Within PET-OMat-S (machine-learned potential), antifluorite rubidium telluride [Fm-3m] is found to have a volume of 53.1 A^3/atom.
Experimentally, CsF (Fm-3m) has a highest zone-centre phonon of 127 cm⁻¹ (film, far-infrared transmission). rock-salt CsF [Fm-3m] (at 2 GPa) was studied in PET-OMAD-S (machine-learned potential) (remark: without LO-TO splitting), where its highest phonon wavenumber at q = 0 (without LO–TO splitting) equals 139 cm⁻¹.
cubic Cr3V [Fm-3m] was studied in DFT-LDA, where its DOS near EF (about ±0.4 eV) equals 0.575 states/eV per atom.
Measurements on unstrained InP (F-43m) find an electron mass of 0.08 m_e (300 K). Within DFT-LDA, indium(III) phosphide (-0.75% (001) biaxial strain) is found to have an electron band mass of 0.04 m_0.